Computed values

At the RPA level, alpha-zirconium monosilicide (on the r2SCAN structure) (remark: from hcp Zr) shows a formation energy from the elements of -0.93 eV atom⁻¹. Measurements on it find a formation enthalpy of -37 kcal/mol (FeB type, 298 K). At the SCAN level, caesium chromate (Cs2CrO4) in Pnma shows a lattice parameter a of 8.417 Å, a b lattice parameter of 6.269 Å and a c-axis length of 11.158 Å. When it is measured, a = 8.363, b = 6.226, c = 11.135 Å (diffraction, on the paper's own axes).